First-principles data

[r2SCAN+rVV10] Al1 Cd2 Rb1 Te4 (101) surface (space group I4̄2m): surface formation energy = 0.24 J/m^2
[HSEsol] Br6 Rb2 U1 (space group P2₁/c) (remark: the magnetic order is undecided): magnetic moment per atom = 0.22 μB/atom
[DFT (r2SCAN)] Al8 O48 Os1 W11 (space group P2): magnetic moment per atom = 0.00 μB/atom
[G0W0 with the Bethe-Salpeter equation (from r2SCAN)] Ag2 Hg2 In1 O12 V3 (space group Cc): lowest direct exciton energy (G0W0+BSE) = 2.68 eV
[hybrid DFT (HSE06)] tellurium dioxide (space group Ia3̄): mean atomic volume = 16.4 A^3/atom; vs lab value: TeO2 (P41212): volume = 14.70 Å³/atom (diffraction)
[r2SCAN+rVV10] GdHg3Cd12PS15 (space group R3m): formation energy = -0.71 eV atom⁻¹
[DFT (r2SCAN)] YMn2Si2 (space group I4/mmm): incompressibility = 128 GPa
[r2SCAN+rVV10] Ba1 Hg1 Te2 (110) surface (space group Pa3̄): surface formation energy = 0.48 J/m^2
[DFT (r2SCAN)] AgSbO3 (space group F-43m): formation energy = -1.15 eV atom⁻¹
[r2SCAN+rVV10] Ge1 Rh4 Sn1 Zn2 (space group P4/mmm): incompressibility = 207 GPa
[DFT (r2SCAN)] Tl2Ga2Se3S (space group Fmm2): formation energy = -0.69 eV atom⁻¹
[DFT (r2SCAN)] HgZn3P8 (space group Pc), neutral Zn vacancy, Zn-rich: E_f = 2.48 eV